Calculated properties

B3PW91 gives Ga2AlSb3 in P63mc a calculated Eg (direct) of 1.252 eV.

HISS+SOC gives LaNbO4 in I41/a (-3% uniaxial strain along [001]) a calculated Eg (direct) of 6.586 eV. In the lab, unstrained LaNbO4 (monoclinic fergusonite, C2/c) shows a band gap of 4.35 eV (powder, UV-vis diffuse reflectance).

DD-r2SCANH predicts that ordered Sn0.25Si0.75O2 in Pmmm has a calculated Eg (direct) of 6.893 eV.

GW (G0W0 from r2SCAN) gives ordered Sn0.5Ge0.5O2 in I-4m2 ((001)-plane biaxial strain: -1.6%) a calculated Eg (direct) of 4.255 eV.

DD-RSH-CAM predicts that CaAlGa3O7 in P1 has a calculated Eg (direct) of 6.965 eV.

r2SCAN+rVV10 gives ZnIn4As4S in R3m (constrained to the ZnIn4P4S lattice) a calculated Eg (direct) of 0.447 eV.

revTPSS predicts that Ba2BeN2 in I4/mmm (-0.75% uniaxial strain along [100]) has a calculated Eg (direct) of 0.827 eV.

HSE06 gives KAg2YCl6 in R-3 (constrained to the KAg2BiCl6 lattice) a calculated Eg (direct) of 4.747 eV.

r2SCANh gives Au2ZnGeS4 in I-42m a calculated Eg (direct) of 0.670 eV.

LC-ωPBE+SOC gives monoclinic BaCO3 in P21/m (P = 8 GPa) a calculated Eg (direct) of 12.51 eV.

HSE06 gives CsPdCl3 in C2/m a calculated Eg (direct) of 3.219 eV.

PBEsol gives PbTi2O5 in C2 (constrained to the BaTi2O5 lattice) a calculated Eg (direct) of 2.534 eV.

r2SCAN gives BaGeF4 in P4/mmm a calculated Eg (direct) of 4.804 eV.

rev-vdW-DF2 gives RaSr2Se3 in P-3m1 ((11-20)-plane biaxial strain: -1%) a calculated Eg (direct) of 2.408 eV.

HSE06 predicts that ordered Rb2S0.5Se0.5 in R-3m has a calculated Eg (direct) of 2.911 eV.

r2SCAN gives wurtzite InN in P63mc (+3% shear strain between [1-100] and [0001]) (remark: doubtful: the gap is so narrow that the bands may be crossed or inverted) a calculated Eg (direct) of 0.059 eV. Experiment gives unstrained InN (wurtzite, P63mc) a band gap of 0.69 eV (0 K).

MGGAC gives Sb2Se2Te in R-3m a calculated Eg (direct) of 0.908 eV.

HISS predicts that KAsF4 in C2 (+1.5% biaxial strain in the (001) plane, other dimensions held) has a calculated Eg (direct) of 7.166 eV.

HSE06 predicts that Cs2CaMgAs2 in P-4m2 has a calculated Eg (direct) of 1.965 eV, a Hill-averaged shear modulus GH of 13.58 GPa, a Hill-averaged Young's modulus of 33.48 GPa, a C11 of 49.28 GPa, a C12 of 11.64 GPa and a C13 of 12.28 GPa.

DD-r2SCANH gives SrCaGe2Se4 in P2/m (+2.4% biaxial strain in the (001) plane, other dimensions held) a calculated Eg (direct) of 2.080 eV.

HSE06 gives Sr2AuO2Br in R-3m a calculated Eg (direct) of 3.877 eV.

r2SCAN predicts that BeCdZn2S4 in R3m ((0001)-plane biaxial strain: -1.5%) has a calculated Eg (direct) of 2.155 eV.

PBEsol gives Li3VSe4 in P-43m a calculated Eg (direct) of 1.700 eV.

ωB97X gives calcite-type MgCO3 (-1.5% [1-100] uniaxial strain) a calculated Eg (direct) of 13.04 eV.